Crystal; Space group; System; Method; Remark; Result; expt.
Ti2NiCN2; P3m1, No. 156; -; PBEsol; -; volume 9.8 Å³ per atom; -
vanadium aluminium carbide MAX phase; P63/mmc, No. 194; +2.4% strain applied along the [11-20] axis; PBEsol; -; volume 11.9 Å³ per atom; -
HfV2O6; C222, No. 21; -3% isotropic strain within the (100) plane; vdW-DF-C09; -; net moment 0.22 μB per atom; -
ZnTe; F-43m; -; SevenNet-0 (machine-learned potential); -; bulk modulus 43 GPa; bulk modulus 51 GPa (cubic ZnS type, mean cation polyhedral modulus, equals crystal's by symmetry)
Ni2InBi; Pmn21, No. 31; +3% isotropic strain within the (010) plane; PBE; -; "longest distance from In to its first shell of neighbours 2.881 Å; strain normal to the (010) plane -4.218 %"; -
BiSb3S6; -; sheet, -0.8% biaxial strain in its plane; GLLB-SC; -; theoretical band gap 1.56 eV; -
Cu2Al2HfSnO8; Imm2, No. 44; -; LDA; doubtful: it includes the strain energy of another functional's geometry; energy of formation -2.43 eV per atom; -
Ru2Co2Ni; R3m; on the lattice of Fe2Co2Ni; LDA (VWN); -; net moment 0.57 μB per atom; -
Tl3AsO3; R3m; -; HSEsol; -; theoretical band gap 1.87 eV; -
AgCu7O4; P2/m, No. 10; -; mBJ; -; theoretical band gap 0.85 eV; -
InGaCdO4; R3m, No. 160; +2.25% shear, axes [1-100] and [11-20]; PBE; doubtful; hole mass (harmonic mean over directions) 0.924 m_e; -
tetragonal CsAuI3; -; -1.2% isotropic strain within the (100) plane; MACE-MPA-0+D3(BJ) (machine-learned potential); -; volume 40.8 Å³ per atom; unstrained CsAuI3 (I4/mmm): volume 41.49 Å³/atom (297 K, diffraction)